At the r2SCAN meta-GGA level, AgCuHgGeSe4 [I-4] (+0.5% biaxial strain in the (100) plane) (remark: without LO-TO splitting) shows a highest-frequency Γ mode without LO–TO splitting of 259 cm-1. According to SevenNet-l3i5 (machine-learned potential), zinc-blende AlP [F-43m] (-0.8% biaxial strain in the (111) plane) has a strain energy of 1.533 meV/atom and a ⟨σ∥⟩ (tension positive) of -1.494 GPa. According to rev-vdW-DF2, ordered Hf0.5Zr0.5S2 [P-3m1, #164] has an atomic volume of 22.4 Å^3/atom. According to PET-OMAD-S (machine-learned potential), tetragonal PbTiO3 [P4mm, #99] has an atomic volume of 12.6 Å^3/atom. In the lab, it shows a volume of 12.62 Å³/atom (298 K, diffraction). According to DFT (PBEsol), C5 Nb1 Si4 [I-4m2, #119] has a N(E) within ~0.2 eV of EF of 0.273 states/eV per atom, a GH of 108.3 GPa, an E_Hill of 277.7 GPa, an elastic tensor component C11 of 434.9 GPa, an elastic tensor component C12 of 46.68 GPa and an elastic tensor component C13 of 147.3 GPa. According to PBEsol+D3(BJ), Ag2 Li1 S4 Sb1 [I-4, #82] (remark: doubtful: it includes the strain energy of another functional's geometry) has a ΔHf of -0.37 eV atom⁻¹. At the SevenNet-0 (machine-learned potential) level, ordered SrZr0.5Ti0.5O3 [C2/m, #12] shows a lowest zone-center optical phonon frequency (negative if imaginary) of 52.54 cm-1. At the r2SCAN meta-GGA level, N4 Sc3 V1 [Cmmm, #65] shows a ΔHf of -1.93 eV atom⁻¹. At the PET-OMat-S (machine-learned potential) level, Cd1 Pb1 Se4 Sn2 [C2/m, #12] (-1.5% biaxial strain in the (010) plane) shows an atomic volume of 27.1 Å^3/atom. At the HSE06 hybrid DFT level, ordered Cs0.5Na0.5MgSb0.25As0.75 [I4mm, #107] (-1.2% biaxial strain in the (001) plane) shows a computed band gap Eg of 1.47 eV. According to MS2, Cd3 Pb1 S1 Se2 Te1 [Cm, #8] has a computed minimum direct band gap of 1.813 eV. According to DFT (PBEsol), Al1 C1 Ti2 [R-3m, #166] (-1.5% biaxial strain in the (11-20) plane) (remark: without LO-TO splitting) has a highest-frequency Γ mode without LO–TO splitting of 691 cm-1.